Calculated properties

crystal; space group; system; functional; remark; result; expt.
Pd2NiSc9; Immm; -; GGA-PBEsol; -; bulk modulus K 73 GPa; -
rocksalt sodium bromide; Fm-3m; -1% uniaxial strain parallel to [110]; rSCAN; -; CBM effective mass 0.32 m_e; -
NbRu2Cu; P4/mmm; -; GGA-PBEsol; -; bulk modulus K 258 GPa; -
CuPt-ordered GaAlAs2; R3m; -; PBEsol+D3; -; calculated energy gap 0.86 eV; -
Au3Hg2In3Te8; P-4; -; r2SCAN+rVV10+SOC; doubtful: it includes the strain energy of another functional's geometry; ΔEf -0.21 eV/atom; -
SnNi2Zr2; Cmmm; -; LDA; -; DOS within ~0.2 eV of EF 0.626 states/eV per atom; -
PdTi2Zr; P4/mmm; -; HISS; -; "DOS within ~0.2 eV of EF 0.883 states/eV per atom; average vF 3.347 10⁵ m/s"; -
CaNb2O6; C2/m; +1% biaxial strain in the (001) plane; HSE06; -; calculated energy gap 5.32 eV; -
rubidium hydrogen selenide; P2_1/m; -; PET-OMAD-S (machine-learned potential); -; ΔEf -0.69 eV/atom; -
SnSSe; P2_1/m; -; SOGGA; -; calculated energy gap 0.70 eV; SnSSe (alloy, P-3m1): band gap = 1.59 eV (nanostructure, diffuse reflectance)
V3TaC4; Pm-3m; -; HSE06; -; "polycrystalline P-wave velocity 8.961 km s⁻¹; vt (polycrystal) 5.482 km s⁻¹; θD^el 854.2 K"; -
manganese disulfide; R-3m; -; v2-sregTM; -; largest local spin magnetic moment μ_spin 2.916 μB; MnS2 (pyrite, Pa-3): ordered moment = 5 μB (for Mn)
WAlSe4; Cmmm; -; r²SCAN; -; lowest zone-center optical phonon frequency (negative if imaginary) -103.5 cm⁻¹; -
Mg2Cd2HgTe5; R3m; -3.6% biaxial strain in the (0001) plane, other dimensions held; PET-OMat-S (machine-learned potential); -; "strain energy per atom 25.28 meV/atom; mean in-plane stress (negative in compression) -3.392 GPa"; -
Ga2AlZr; P4/mmm; -; GGA-PBEsol; -; bulk modulus K 106 GPa; -
ScMgSe2; R-3m; -; LDA; -; atomic volume 19.4 Å³/atom; -
ordered Cd0.25Hg0.5Zn0.25S; I-42m; -; GGA-PBEsol; -; CBM effective mass 0.05 m_e; -
Rh3La2Ge; R-3m; -; vdW-DF2; -; lowest zone-center optical phonon frequency (negative if imaginary) 54.69 cm⁻¹; -
AlTlPAs; R3m; -; r²SCAN; -; directional harmonic mean hole mass ⟨1/mh*⟩⁻¹ 0.089 m_e; -
Fe2Ni2Ga; R-3m; on the lattice of Fe2Ni2Al; GGA-PBEsol; -; "DOS within ~0.2 eV of EF 0.996 states/eV per atom; DOS spin polarization near EF -53.89 %; largest local spin magnetic moment μ_spin 2.446 μB"; -
RuNb2; Fmmm; -; HSE06; -; atomic volume 16.3 Å³/atom; -
CdBeGeS2O2; C2; -; MS0; -; directional harmonic mean hole mass ⟨1/mh*⟩⁻¹ 0.750 m_e; -
Pd2GeSi; Fm-3m; -; MS2; -; ΔEf -0.24 eV/atom; -
InPtAl5; P4/mmm; -; r²SCAN; -; "mass density 5.847 g/cm3; mean nearest-neighbor separation 2.662 angstrom; cell length a 4.171 angstrom; cell length c 7.260 angstrom; In-site bond length averaged over the 12 nearest neighbours 2.989 angstrom"; -